DFT results

DFT-PBE run on InCoO3 in P63/mmc, Zn substituting for Co, 1 in 6 finished: lattice parameter a = 3.350 Å, lattice parameter c = 11.95 Å, mean dopant-site bond length (CN = 5) = 2.067 Å, volume change per atom = 1.468 %
SevenNet-l3i5 (machine-learned potential) run on V2RhCoGe2 in Pmn21, #31 (remark: doubtful: it relaxed to a cell whose proportions differ from the given one's by over 8%) finished: lowest optical phonon frequency at Γ (imaginary shown as negative) = 62.22 cm⁻¹
PBE+SOC run on TiTe2 in R3m, #160, freestanding sheet, 4 layers (remark: doubtful) finished: density of states N(E) averaged over approximately EF ± 0.2 eV = 0.555 states/eV per atom
DFT-HSE06 run on InAlS3 in Cm, sheet, 3 layers finished: calculated minimum direct band gap = 2.509 eV
DFT (LDA) run on Bi3SbSeTe5 in Cm, #8, freestanding sheet, 2 layers finished: me* = 0.09 m_0
DFT-PBE run on corundum-type In2O3 in R-3c, (0001) surface, 4.9 Å film finished: VBM depth below vacuum = 5.62 eV; vs observed: In2O3 (Ia-3): ionisation energy = 8.15 eV
vdW-DF2 run on α-MoO3 in Pnma, #62, freestanding sheet, 1 layer finished: cleavage energy Ecl = 0.39 J m-2
DFT (LDA) run on In5P4As in R3m, #160, (11-20) face, 6.4 Å film finished: E_vac − E_CBM = 4.67 eV
PBE+D3(BJ) run on AgCuAl3 in P3m1, #156, (11-20) face, 4.2 Å film (remark: doubtful) finished: density of states N(E) averaged over approximately EF ± 0.2 eV = 0.343 states/eV per atom
DFT-r2SCAN run on Lu2S3 in R-3c, #167, (0001) face, 9.0 Å film finished: E_vac − E_CBM = 4.51 eV
DFT-PBEsol run on wurtzite GaSb in P63mc, (11-20) surface, 10.8 Å film finished: surface energy = 0.49 J m-2
DFT (LDA) run on Mo2ReS6 in Cm (remark: doubtful) finished: density of states N(E) averaged over approximately EF ± 0.4 eV = 0.410 states/eV per atom
HSEsol run on BAlAsSb in R3m, (11-20) surface, 7.7 Å film finished: VBM depth below vacuum = 5.42 eV
DFT-HSE06 run on Sc4InN5 in Immm, (010) surface, 6.8 Å film finished: VBM depth below vacuum = 4.33 eV
HSE06@PBE run on orthorhombic MgGeN2 in Pna21, #33, (100) face, 11.1 Å film finished: calculated band gap = 2.49 eV; vs observed: MgGeN2 (Pna21): band gap = 4.28 eV (film, optical transmittance)
PBEsol+D3(BJ) run on 4H diamond (C) in P63/mmc, (0001) surface, 16.5 Å film, hydrogen-capped (remark: doubtful) finished: calculated minimum direct band gap = 4.210 eV; vs observed: C (Fd-3m): smallest direct gap = 7.06 eV (extrapolated to 0 K, by spectroscopic ellipsometry, on type IIa diamond, or 7.14 eV by another analysis of the spectra)